First-principles data

crystal & symmetry & case & expt. & method & volume per atom [Å^3/atom] \\
\hline
SrAuIn2Ge & I4mm & +0.5% uniaxial strain along [110] & - & r2SCAN+SOC & 24.6 \\
Ti$_{2}$YN$_{3}$ & No. 139 & - & - & HSE06 hybrid DFT & 11.1 \\
SnCu$_{2}$Mg & No. 225 & - & - & DFT-LDA & 15.1 \\
yttrium orthovanadate & No. 141 & under biaxial strain of -4.5% in the (001) plane & unstrained YVO4 (I41/amd): volume 13.28 Å³/atom (diffraction) & DFT (PBEsol) & 12.4 \\